DFT results

CsCl-type RuSi (Pm-3m), +1.5% uniaxial strain along [110] by r²SCAN → Drude plasma energy (mean over directions) 5.419 eV, resistivity times mean free path, ρλ (mean over directions) 19.11 10⁻¹⁶ Ω m², energy relative to the unstrained cell 1.728 meV/atom, uniaxial stress, positive in tension 3.308 GPa
Ag<sub>2</sub>CuAl (I-4m2) by r²SCAN → Drude plasma energy (mean over directions) 8.446 eV, Drude plasma energy (in the basal plane) 8.834 eV, Drude plasma energy (along c) 7.611 eV, resistivity times mean free path, ρλ (mean over directions) 8.520 10⁻¹⁶ Ω m², resistivity times mean free path, ρλ (in the basal plane) 7.906 10⁻¹⁶ Ω m², resistivity times mean free path, ρλ (along c) 10.09 10⁻¹⁶ Ω m²
D022 TiAl<sub>3</sub> by GGA-PBEsol (remark: doubtful) → Drude plasma energy (mean over directions) 4.245 eV, Drude plasma energy (in the basal plane) 4.371 eV, Drude plasma energy (along c) 3.980 eV, resistivity times mean free path, ρλ (along c) 15.16 10⁻¹⁶ Ω m²
Co2P (Fm-3m) by GGA-PBEsol → Drude plasma energy (mean over directions) 5.797 eV, resistivity times mean free path, ρλ (mean over directions) 8.128 10⁻¹⁶ Ω m², Poisson's ratio (Hill average) 0.296, longitudinal speed of sound in a polycrystal 7.356 km/s, transverse speed of sound in a polycrystal 3.962 km/s, elastic Debye temperature 591.8 K
Hf<sub>2</sub>CO (P-3m1) by GGA-PBEsol (remark: doubtful) → Drude plasma energy (mean over directions) 3.444 eV
ScAuGe (P6<sub>3</sub>mc), at 10 GPa by GGA-PBEsol → Drude plasma energy (mean over directions) 1.849 eV, Drude plasma energy (in the basal plane) 2.017 eV, Drude plasma energy (along c) 1.455 eV, resistivity times mean free path, ρλ (in the basal plane) 55.18 10⁻¹⁶ Ω m²
rhombohedral Sb by r²SCAN → Drude plasma energy (mean over directions) 2.432 eV, Drude plasma energy (in the basal plane) 2.748 eV, Drude plasma energy (along c) 1.624 eV, resistivity times mean free path, ρλ (mean over directions) 76.15 10⁻¹⁶ Ω m², resistivity times mean free path, ρλ (in the basal plane) 60.93 10⁻¹⁶ Ω m², resistivity times mean free path, ρλ (along c) 152.2 10⁻¹⁶ Ω m²
CsCl-type MgRh (Pm-3m) by GGA-PBEsol → Drude plasma energy (mean over directions) 6.988 eV, resistivity times mean free path, ρλ (mean over directions) 7.722 10⁻¹⁶ Ω m²
fcc Ca (Fm-3m), +1% biaxial strain in the (111) plane by PBE+D4 (remark: doubtful) → Drude plasma energy (mean over directions) 3.947 eV, Drude plasma energy (in the basal plane) 4.052 eV
HfZr2C3 (I4/mmm), on the lattice of HfTa2C3 by GGA-PBEsol (remark: doubtful) → Drude plasma energy (mean over directions) 3.406 eV, Drude plasma energy (in the basal plane) 3.408 eV
V2C (P-3m1) by GGA-PBEsol (remark: doubtful) → Drude plasma energy (mean over directions) 2.391 eV, Drude plasma energy (in the basal plane) 2.384 eV, Drude plasma energy (along c) 2.407 eV, resistivity times mean free path, ρλ (mean over directions) 24.95 10⁻¹⁶ Ω m², resistivity times mean free path, ρλ (along c) 23.91 10⁻¹⁶ Ω m²
MoRuCo<sub>2</sub> (P4/mmm), on the lattice of TaRuCo2 by r²SCAN (remark: doubtful) → Drude plasma energy (mean over directions) 5.162 eV, Drude plasma energy (in the basal plane) 5.134 eV, Drude plasma energy (along c) 5.216 eV, resistivity times mean free path, ρλ (mean over directions) 9.246 10⁻¹⁶ Ω m², resistivity times mean free path, ρλ (in the basal plane) 9.215 10⁻¹⁶ Ω m², resistivity times mean free path, ρλ (along c) 9.311 10⁻¹⁶ Ω m²
BaSi (Cmcm), on the lattice of SrSi by r²SCAN → Drude plasma energy (mean over directions) 1.632 eV, resistivity times mean free path, ρλ (mean over directions) 104.3 10⁻¹⁶ Ω m²
B1 LaSb by GGA-PBEsol (remark: doubtful) → Drude plasma energy (mean over directions) 1.667 eV, resistivity times mean free path, ρλ (mean over directions) 91.17 10⁻¹⁶ Ω m²
TiSb2 (I4/mcm), +1.5% biaxial strain in the (001) plane, other dimensions held by GGA-PBEsol → Drude plasma energy (mean over directions) 1.595 eV, Drude plasma energy (in the basal plane) 1.489 eV, Drude plasma energy (along c) 1.790 eV, resistivity times mean free path, ρλ (mean over directions) 69.31 10⁻¹⁶ Ω m², resistivity times mean free path, ρλ (in the basal plane) 86.21 10⁻¹⁶ Ω m², resistivity times mean free path, ρλ (along c) 49.79 10⁻¹⁶ Ω m²
B2 IrAl (Pm-3m), at 4 GPa by AM05 → Drude plasma energy (mean over directions) 4.354 eV, resistivity times mean free path, ρλ (mean over directions) 23.46 10⁻¹⁶ Ω m²
SnIn2 (Fm-3m), on the lattice of AuIn2 by GGA-PBEsol → Drude plasma energy (mean over directions) 6.314 eV, resistivity times mean free path, ρλ (mean over directions) 16.26 10⁻¹⁶ Ω m²
kotulskite (PdTe) (P6<sub>3</sub>/mmc) by GGA-PBEsol (remark: doubtful) → Drude plasma energy (mean over directions) 5.942 eV, Drude plasma energy (in the basal plane) 5.453 eV
cubic YSn<sub>3</sub> by GGA-PBEsol → Drude plasma energy (mean over directions) 7.549 eV, resistivity times mean free path, ρλ (mean over directions) 8.900 10⁻¹⁶ Ω m², Poisson's ratio (Hill average) 0.354, longitudinal speed of sound in a polycrystal 3.557 km/s, transverse speed of sound in a polycrystal 1.693 km/s, elastic Debye temperature 193.8 K; vs lab value: Debye temperature 210 K (calorimetric)
Ti<sub>3</sub>AlGe (Pm-3m) by r²SCAN → Drude plasma energy (mean over directions) 2.453 eV, resistivity times mean free path, ρλ (mean over directions) 18.08 10⁻¹⁶ Ω m², Poisson's ratio (Hill average) 0.306
CdIn<sub>2</sub> (Fm-3m) by GGA-PBEsol → Drude plasma energy (mean over directions) 7.875 eV, resistivity times mean free path, ρλ (mean over directions) 10.03 10⁻¹⁶ Ω m², Poisson's ratio (Hill average) 0.431, longitudinal speed of sound in a polycrystal 2.663 km/s, transverse speed of sound in a polycrystal 0.926 km/s, elastic Debye temperature 105.3 K
B2 RhY (Pm-3m) by GGA-PBEsol → Drude plasma energy (mean over directions) 4.367 eV, resistivity times mean free path, ρλ (mean over directions) 14.38 10⁻¹⁶ Ω m²
D022 NbPd<sub>3</sub> (I4/mmm), +2.4% shear strain between [001] and [110] by r²SCAN (remark: doubtful: the differences between the cells may be largely numerical noise or rounding) → Drude plasma energy (mean over directions) 4.472 eV, resistivity times mean free path, ρλ (mean over directions) 13.74 10⁻¹⁶ Ω m²
TiOs (Pm-3m), on the lattice of HfOs by GGA-PBEsol → Drude plasma energy (mean over directions) 3.597 eV, resistivity times mean free path, ρλ (mean over directions) 25.69 10⁻¹⁶ Ω m², Poisson's ratio (Hill average) 0.217, longitudinal speed of sound in a polycrystal 4.523 km/s, transverse speed of sound in a polycrystal 2.717 km/s, elastic Debye temperature 349.6 K